DFT (r2SCAN) gives Hf18 Si19 (space group Pmmn) a V/N of 16.8 Å³/atom.
DFT (r2SCAN) gives DyOCl (dysprosium oxychloride) (space group R-3m) a V/N of 19.9 Å³/atom.
DFT (r2SCAN) predicts that N3 Ni15 Rb1 (space group Cmmm) has a V/N of 12.5 Å³/atom.
r2SCAN+rVV10 gives Na1 P1 Sn1 (space group P3m1) a V/N of 25.3 Å³/atom.
hybrid DFT (HSE06) gives ZnTiN₂ (zinc titanium nitride) (space group Pna2₁) a V/N of 12.0 Å³/atom.
r2SCAN+D4 gives B10 C10 Li14 Pt5 (space group P3m1) a V/N of 9.0 Å³/atom.
r2SCAN+D4 gives Bi3 O2 S3 (space group I4/mmm) a V/N of 20.6 Å³/atom. Experimentally, it has a volume of 20.31 Å³/atom (diffraction).
DFT (r2SCAN) gives Ti2AuN (space group P63/mmc) a V/N of 13.3 Å³/atom.
r2SCAN+U predicts that Al1 O32 Ti15 (space group Cm) has a V/N of 11.4 Å³/atom.
hybrid DFT (HSE06) gives Cu4 Eu1 O8 Sr1 (space group I-4m2) a V/N of 13.2 Å³/atom.
DFT (r2SCAN) gives Co1 Sb4 Sc4 (space group P-43m) a V/N of 23.7 Å³/atom.
DFT (r2SCAN) gives K16 Mo7 O29 (space group Pm) a V/N of 19.4 Å³/atom.
r2SCAN+rVV10 gives N1 Te3 Th1 (space group P4/nmm) a V/N of 28.8 Å³/atom.
DFT (r2SCAN) gives Ba1 Ga1 Lu1 N3 Ta1 (space group Cmcm) a V/N of 17.1 Å³/atom.
DFT-PBEsol gives L10 PtZn a V/N of 13.9 Å³/atom. As measured, it has a volume of 14.40 Å³/atom (diffraction).
DFT (r2SCAN) predicts that I6 In1 Sc1 (space group Pnnm) has a V/N of 43.1 Å³/atom.
DFT (r2SCAN) gives Fe2P-type zirconia a V/N of 10.0 Å³/atom. In experiments on ZrO2 (P21/c), the volume is 11.72 Å³/atom (diffraction).
hybrid DFT (HSE06) predicts that Ca₂Fe₂O₅ (dicalcium ferrite) (space group P-3m1) has a V/N of 12.7 Å³/atom. In the lab, Ca2Fe2O5 (Pnma) shows a volume of 12.38 Å³/atom (diffraction).
r2SCAN+rVV10 predicts that Bi2ZnO4 (space group P42/mbc) has a V/N of 15.8 Å³/atom.
DFT (r2SCAN) gives Ag1 Au6 O14 Sc7 (space group P-1) a V/N of 13.8 Å³/atom.
r2SCAN+U gives Mg11Mo12O48 (space group P-1) a V/N of 13.3 Å³/atom.
hybrid DFT (HSE06) gives Be4 S1 Se3 (space group P6₃mc) a V/N of 16.3 Å³/atom.
r2SCANh predicts that O48 Se1 Te11 W4 (space group P-1) has a V/N of 11.5 Å³/atom.
DFT (r2SCAN) predicts that W3Sn (space group P4/nmm) has a V/N of 18.4 Å³/atom.